First-principles data

Task: estimate the r2SCAN result for trigonal AgCo4Ir in P3m1, no. 156.
Answer: calculated band gap 0.00 eV

Task: estimate the TPSS result for tetragonal GaHgTe2 in I4/mcm, no. 140.
Answer: density of states within about 0.2 eV of the Fermi level 0.501 states/eV per atom

Task: estimate the optB88-vdW result for cubic CuAu3 in Pm-3m, no. 221 ((111) plane strained biaxially by -1%) (remark: doubtful).
Answer: density of states within about 0.2 eV of the Fermi level 0.310 states/eV per atom and mean Fermi velocity 8.755 10⁵ m/s

Q: What does SCAN give for CuAu-I-type MnPt (remark: doubtful: the run may have ended in a false, metastable or unconverged electronic or spin state)?
A: The volume is 14.3 Å³ per atom.
In experiments on it, the volume is 14.66 Å³/atom (diffraction).

Task: estimate the vdW-DF result for Zn2Ga3AlIn2 in Immm.
Answer: formation energy 0.10 eV per atom

Task: estimate the HSE06 result for ZnSiO3 in R-3c.
Answer: calculated smallest direct gap 5.786 eV and hole mass (harmonic mean over directions) 2.129 m_e

Task: estimate the PBEsol+DMFT result for Sc2PdAg in Fm-3m.
Answer: largest lasting moment of a d shell in the paramagnet 0.000 μB, largest instantaneous moment of a d shell 0.741 μB and mass enhancement of the quasiparticles 1.004

Q: What does PET-OMat-S (machine-learned potential) give for cubic AgNi3 in Pm-3m, no. 221 (remark: without LO-TO splitting)?
A: The highest zone-center phonon is 257 cm⁻¹.